Simulation summary

| Compound | Symmetry | Theory | Volume [Å^3/atom] | measured |
|---|---|---|---|---|
| K2MgSnTe4 | I-42m | r²SCAN+rVV10 | 34 | - |
| BaCN2 | I4/mcm | DFT (r2SCAN) | 16 | - |
| BiTaNF5 | P21/m | DFT (r2SCAN) | 14 | - |
| ScCuZnGa | F-43m | DFT (r2SCAN) | 15 | - |
| CaLaFe4B4 | P4/mmm | r²SCAN+rVV10 | 13 | - |
| La2CdSnO6 | P21/c | DFT (r2SCAN) | 14 | - |
| SnMoO4 | P213 | r²SCAN+rVV10 | 16 | - |
| Ge2P | F-43m | DFT (r2SCAN) | 22 | - |
| BaCeN2 | P63/mmc | DFT (r2SCAN) | 18 | - |
| CaYbSn2 | P4/mmm | DFT (r2SCAN) | 27 | - |
| LuTaO4 | I41/a | DFT (r2SCAN) | 12 | LuTaO4 (P2/c): volume 11.92 Å³/atom (diffraction) |
| Cs2NaPbBr2Cl4 | I4/mmm | DFT (r2SCAN) | 34 | - |
| ZrCr2H4 | I41/a | DFT (r2SCAN) | 9 | - |
| Ba3InSb3 | C2/m | BEEF-vdW | 42 | - |
| Sb4TeSe2 | R3m | r²SCAN+D4 | 30 | - |
| LuPt | Pm-3m | DFT (r2SCAN) | 20 | - |